Calculated properties

| Formula | Space group | System | Theory | Remark | Result | measured |
|---|---|---|---|---|---|---|
| β-Si3N4 | - | at 9 GPa | r2SCAN meta-GGA | - | lowest zone-center optical phonon frequency (negative if imaginary) 178.3 1/cm; directionally averaged lattice thermal conductivity κL at room temperature 176.0 W m-1 K-1; κL (⊥ c, 300 K) 115.5 W m-1 K-1; lattice thermal conductivity parallel to c (300 K) 297.1 W m-1 K-1; isotopically pure lattice thermal conductivity κ_pure at room temperature, averaged over x, y and z 184.5 W m-1 K-1 | Si3N4 (P63/m) at ambient pressure: thermal conductivity = 20 W/(m K) (ceramic, 298 K, hot-pressed 1900 °C, 4 wt% Y2O3 additive), thermal conductivity = 69 W/(m K) (in the basal plane, 300 K); Si3N4 (β, P63/m) at ambient pressure: thermal conductivity = 180 W/(m K) (along c, individual grain in sintered ceramic, thermoreflectance microscopy) |
| monoclinic Pb3MgS4 | C2/m | - | SevenNet-l3i5 (machine-learned potential) | without LO-TO splitting | highest optical phonon frequency at Γ 249 1/cm | - |
| TiSi2C3 | P3m1 | at 5 GPa | evGW0@r²SCAN | - | calculated Eg (direct) 1.990 eV | - |
| cubic YMg3 | Pm-3m | - | HSEsol | - | average volume per atom 25.0 Å³ per atom | - |
| trigonal Sc3Te2Se | P-3m1 | -4.5% uniaxial strain along [0001] | MACE-MPA-0 (machine-learned potential) | - | average volume per atom 23.6 Å³ per atom | - |
| FrKI2 | R-3m | +1.5% biaxial strain in the (0001) plane | r2SCAN meta-GGA | without LO-TO splitting | highest optical phonon frequency at Γ 100 1/cm | - |
| NaAg3ZrSe4 | P-43m | -1% biaxial strain in the (111) plane | M08-HX | - | calculated electronic band gap 4.34 eV | - |
| trigonal Al2AsSb | P3m1 | +1% biaxial strain in the (0001) plane | GGA-PBEsol | - | E_strained − E_unstrained 2.098 meV atom⁻¹; average in-plane normal stress (+ tensile, − compressive) 1.296 GPa | - |
| NaAuH2 | R-3m | - | HSE06 hybrid DFT | - | average volume per atom 15.2 Å³ per atom | - |
| cubic FeRuZrSc | F-43m | - | PET-OMat-S (machine-learned potential) | - | average volume per atom 16.3 Å³ per atom | - |
| tetragonal InAgI4 | I-4 | at 3 GPa | r2SCAN meta-GGA | - | lowest zone-center optical phonon frequency (negative if imaginary) 37.20 1/cm; one-third of the trace of the high-frequency dielectric tensor 4.995; isotropically averaged refractive index n(λ → ∞) 2.235 | - |
| orthorhombic CoTiSi | Pnma | - | PET-OMAD-S (machine-learned potential) | - | B0 178 GPa | - |
| orthorhombic LaSe2 | Immm | +2.25% biaxial strain in the (010) plane | r2SCAN meta-GGA | - | lowest zone-center optical phonon frequency (negative if imaginary) -48.55 1/cm; one-third of the trace of the high-frequency dielectric tensor 6.405; isotropically averaged refractive index n(λ → ∞) 2.531 | - |
| orthorhombic Ga3In2AsP4 | Imm2 | - | EV93 | - | harmonic mean of the directional hole effective masses 0.224 m0 | - |
| tetragonal Ga5AgS4Se4 | P-42m | - | GGA-PBEsol | - | harmonic mean of the directional hole effective masses 0.729 m0; GH 19.98 GPa; aggregate Young's modulus Y (VRH) 51.51 GPa; C11 65.96 GPa; C12 42.04 GPa; C13 27.54 GPa | - |
| trigonal Hg3SSe2 | P3m1 | - | LAK | - | calculated electronic band gap 0.00 eV | - |
| cubic NiZnH3 | Pm-3m | - | MS1 | - | average volume per atom 7.1 Å³ per atom | - |
| monoclinic Zn2HgCdS4 | Cm | +1.5% uniaxial strain along [010] | r2SCAN meta-GGA | - | lowest zone-center optical phonon frequency (negative if imaginary) 27.67 1/cm; one-third of the trace of the high-frequency dielectric tensor 6.100; isotropically averaged refractive index n(λ → ∞) 2.470 | - |
| rocksalt MgSe | - | -1.2% uniaxial strain along [001] | HSE06 hybrid DFT | - | calculated Eg (direct) 3.579 eV | unstrained MgSe (zincblende, F-43m): band gap = 4.0 eV |
| 27R-SiC | R3m | +0.8% biaxial strain in the (0001) plane | GGA-PBEsol | - | E_strained − E_unstrained 2.424 meV atom⁻¹; average in-plane normal stress (+ tensile, − compressive) 4.626 GPa | - |
| monoclinic BiY4P2Se | P2/m | - | r2SCAN meta-GGA | - | heat of formation -1.76 eV atom⁻¹ | - |
| Na2LiRhH6 | P-3m1 | - | OFR2 | - | heat of formation -0.40 eV atom⁻¹ | - |
| orthorhombic TaSi | Pnma | -0.5% uniaxial strain along [001] | GGA-PBEsol | - | lowest zone-center optical phonon frequency (negative if imaginary) 101.3 1/cm | - |
| HgZn4Te5 | I-4m2 | at 2 GPa | SevenNet-0 (machine-learned potential) | - | lowest zone-center optical phonon frequency (negative if imaginary) 23.41 1/cm | - |